Computed values

We ran DFT-PBEsol on LaAgSb₂ [P4/nmm] and found that its theoretical electronic band gap is 0.00 eV. In the lab, LaAgSb2 (P4/nmm) shows a band gap of 0 eV (a metal, no gap).

We ran DFT (LDA) on 1:2 ordered perovskite barium magnesium niobate (uniaxially strained by -3.6% along [0001], zero transverse strain) and found that its theoretical electronic band gap is 2.59 eV.

When YLuSi₂O₇ [C2/m] (biaxial ε∥ = -1.5%, (100) plane) is calculated with HSE06@PBE, the theoretical electronic band gap is 6.78 eV.

When In2AlAs3 [I-4m2] (-3% uniaxial strain along [110]) is calculated with GLLB-SC, the theoretical electronic band gap is 0.80 eV.